First-principles data

orthorhombic rubidium iodate (space group Pmn21, no. 31), at the lattice parameters of CsIO3 | PBE0-1/3+SOC | computed bandgap energy 5.88 eV [expt.: unstrained RbIO3 (R3m): optical gap 4.0 eV (at an unstated temperature)]
triclinic OsSi4P4 (space group P1, no. 1), +1.5% [010] uniaxial strain | r2SCAN | minimum optical phonon frequency ω_min at the Γ point (imaginary modes negative) 185.8 cm-1 | mean high-frequency relative permittivity 13.17 | polarization-averaged long-wavelength refractive index 3.629
trigonal rubidium lithium zinc fluoride (RbLiZnF6) (space group P312, no. 149), -0.75% [0001] uniaxial strain | LDA | minimum optical phonon frequency ω_min at the Γ point (imaginary modes negative) -39.14 cm-1
In2Al2PAs3 (space group P-4m2), -1% biaxial strain in the (110) plane | rev-vdW-DF2 | minimum optical phonon frequency ω_min at the Γ point (imaginary modes negative) 56.81 cm-1